Task: estimate the DFT-r2SCAN result for MgCuVO4 (space group Cmcm).
Answer: total magnetic moment per atom 0.00 μ_B/atom

Q: What does DFT-PBE give for FeIr2Ni (space group P4/mmm) (remark: not the ground state; doubtful)?
A: The total magnetic moment per atom is 0.44 μ_B/atom.

Task: estimate the PBE+D3(BJ) result for VCoS2Se2 (space group #187).
Answer: total magnetic moment per atom 0.14 μ_B/atom

Task: estimate the DFT-PBE result for MnTiCa2O6 (space group #123) (remark: not the ground state).
Answer: total magnetic moment per atom 0.30 μ_B/atom

Task: estimate the DFT-PBEsol result for WMoS4 (space group #14) (at 5 GPa).
Answer: total magnetic moment per atom 0.00 μ_B/atom

Task: estimate the DFT-r2SCAN result for V2GdLaO6 (space group #123) (at 4 GPa) (remark: not the ground state; doubtful).
Answer: total magnetic moment per atom 1.09 μ_B/atom

Q: What does DFT-r2SCAN give for FeNa2CsO3 (space group #59)?
A: The total magnetic moment per atom is 0.00 μ_B/atom.

Q: What does RPBE give for Pd6FeMn (space group #123) (+1.5% biaxial strain in the (001) plane, other dimensions held)?
A: The total magnetic moment per atom is 1.10 μ_B/atom.

Task: estimate the DFT-r2SCAN result for SbFeO2F2 (space group #15) (at 4 GPa).
Answer: total magnetic moment per atom 0.00 μ_B/atom

Q: What does DFT-PBEsol give for VTiO3 (space group Pm-3m) (at 4 GPa)?
A: The total magnetic moment per atom is 0.60 μ_B/atom.

Q: What does DFT-PBEsol give for GaNiLiCl6 (space group #163) (on the lattice of LiPdGaCl6)?
A: The total magnetic moment per atom is 0.22 μ_B/atom.

Task: estimate the DFT-PBE result for VGe3 (space group #223) (-1.5% uniaxial strain along [111]).
Answer: total magnetic moment per atom 0.39 μ_B/atom

Q: What does DFT-HSE06 give for WTiHf2O8 (space group #47)?
A: The total magnetic moment per atom is 0.17 μ_B/atom.

Q: What does DFT-PBEsol give for NbCrN2 (space group #187) (spins alternating (10-10) planes) (remark: doubtful)?
A: The total magnetic moment per atom is 0.00 μ_B/atom.

Task: estimate the HSEsol result for a 2D sheet of VSSe.
Answer: total magnetic moment per atom 0.33 μ_B/atom

Q: What does r2SCAN+rVV10 give for RuCoPtRh (space group P4mm) (remark: doubtful)?
A: The total magnetic moment per atom is 0.51 μ_B/atom.

Task: estimate the DFT-PBE result for CrSb2 (space group #43) (+1.5% biaxial strain in the (010) plane).
Answer: total magnetic moment per atom 0.00 μ_B/atom
In experiments on unstrained CrSb2 (I4/mcm), the saturation moment per atom is 0.4 μB (saturation moment).

Task: estimate the DFT-PBEsol result for MnPbS3 (space group #186).
Answer: total magnetic moment per atom 0.58 μ_B/atom

Q: What does vdW-DF-cx give for L12 MnPt3 (space group Pm-3m)?
A: The total magnetic moment per atom is 1.05 μ_B/atom.
When it is measured, the saturation moment per atom is 1.03 μB (Cu3Au type, 77 K).

Task: estimate the DFT (LDA) result for bracewellite (HCrO2).
Answer: total magnetic moment per atom 0.75 μ_B/atom

Q: What does DFT-r2SCAN give for Sb2FeGaO6 (space group #146) (-3% biaxial strain in the (0001) plane)?
A: The total magnetic moment per atom is 0.50 μ_B/atom.

Task: estimate the DFT-PBEsol result for CrNbHfN3 (space group #156) (+1% uniaxial strain along [0001]).
Answer: total magnetic moment per atom 0.37 μ_B/atom

Q: What does LDA+U give for FeNaO2 (space group #12) (-0.5% biaxial strain in the (100) plane)?
A: The total magnetic moment per atom is 0.00 μ_B/atom.
In experiments on unstrained FeNaO2 (R-3m), the saturation moment per atom is 1.25 μB (in a saturating field, pulsed-field magnetization to 25 T).

Q: What does WC give for AlFeMnAs (space group #4)?
A: The total magnetic moment per atom is 0.78 μ_B/atom.